DFT results

According to the study of adsorption in HSE06+D4 (starting from r2SCAN's structures), the (110) surface of tetragonal TlInSe2 (I4/mcm) has a ΔE_ads of O (HSE06-D4) of 1.97 eV, a ΔE_ads of S (HSE06-D4) of 0.30 eV and an oxygen adsorption energy minus sulfur adsorption energy using HSE06 with the D4 dispersion correction of 1.67 eV. At the r2SCAN meta-GGA level, PaSiSe (P4/nmm) (remark: the magnetic order is undecided) shows a magnetic moment per atom of 0.00 μ_B/atom. According to r2SCAN meta-GGA, CaRh2Ga2 (I4/mmm) has a volume per atom of 18.1 Å3/atom. According to r2SCAN meta-GGA, LuGe2 (Cmmm) has a crystal density of 8.78 g cm⁻³, a decomposition energy ΔE_d (compound minus competing phases) of 31 meV atom⁻¹, a cohesive energy E_c of 4.58 eV atom⁻¹ and a density of states at the Fermi energy of 0.36 per eV per atom. According to r2SCAN+rVV10, Al2Ge2TeO10 (P42/mnm) has a calculated bandgap of 2.55 eV. At the r2SCAN meta-GGA level, the Ti4C3Bi (0001) surface (P63/mmc) shows a work function of 4.73 eV. According to r2SCAN meta-GGA, AlTc2Si (Fm-3m) has a magnetic moment per atom of 0.00 μ_B/atom. According to r2SCAN meta-GGA, the Cu3S2 (100) surface (P-421m) has a surface energy γ of 0.55 J/m^2. According to r2SCAN meta-GGA, CaAs2O6 (C2/c) has a calculated E_g^dir of 4.20 eV and a bandgap calculated with spin–orbit coupling (SOC) of 4.16 eV. At the HSE06 hybrid DFT level, KBa3InAs2Te2 (P2/m) shows a calculated bandgap of 1.52 eV. At the r2SCAN meta-GGA level, Zr26N27 (Fm-3m) shows a magnetic moment per atom of 0.00 μ_B/atom. At the band alignment (HSE06, as a correction to r2SCAN+rVV10) level, the (11-20) surface of rhombohedral CsGeBr3 (R3m) (against: TiO2) (remark: about 0.3 eV less on a face of like energy) shows an energy barrier for hole transfer from rutile-phase TiO2 calculated with HSE06 of -3.27 eV and a limiting carrier injection barrier from rutile TiO2 (HSE06) of -3.27 eV. According to RPBE, the Co6FeGe3 (001) surface (P21/m) has a ΔE_H (RPBE) of -0.15 eV, a ΔE_N (RPBE) of 0.38 eV and a RPBE adsorption energy difference E_ads(H) − E_ads(N) of -0.52 eV. According to BEEF-vdW, Ga4Rh3 (P4/mmm) has a magnetic moment per atom of 0.00 μ_B/atom. At the r2SCAN meta-GGA level, Ta5CrS4 (Aem2) shows a heat of formation of -0.74 eV atom⁻¹. At the HSE06 hybrid DFT level, MnNiO3 (Ibca) shows a calculated bandgap of 1.84 eV. As measured, MnNiO3 (rhombohedral, R-3) has a band gap of 2.2 eV (nanostructure, UV-visible absorption). According to r2SCAN meta-GGA, LuZrSn (P4/nmm) has a heat of formation of -0.65 eV atom⁻¹. According to r2SCAN meta-GGA, the (210) surface of NiGe (P213) (no spin) has a work function of 4.57 eV. According to r2SCAN meta-GGA, Sn3Zr10Ge4 (P31m) (treated as non-magnetic) has a heat of formation of -0.77 eV atom⁻¹. At the r2SCAN meta-GGA level, VTaLa2O6 (P21/c) shows a shear modulus μ of 68 GPa and an elastic modulus of 180 GPa. At the r2SCAN meta-GGA level, the TlSc2LaN (110) surface (P4/mmm) shows a work function of 3.34 eV. At the HSE06 (on a learned potential's structures, which DFT didn't relax again where its forces were small, with any size correction from that potential's own relaxations, and in HSE06's lattice) level, YLaSi2B2O10 (Pc) (ion: Cu, by: interstitial, directions: 1) shows an E_m (Cu_i, lowest-barrier path, HSE06) of 3.19 eV. According to r2SCAN meta-GGA, Al4Nb3O14 (P-1) (remark: the magnetic order is undecided) has a magnetic moment per atom of 0.05 μ_B/atom. According to an estimate of Ce³⁺'s light (PBEsol ΔSCF and a learned potential's force constants, scaled to measurement), Lu2SCl4 (Pnna) has an est. Ce(III) 5d-to-4f transition energy in emission of 3.11 eV.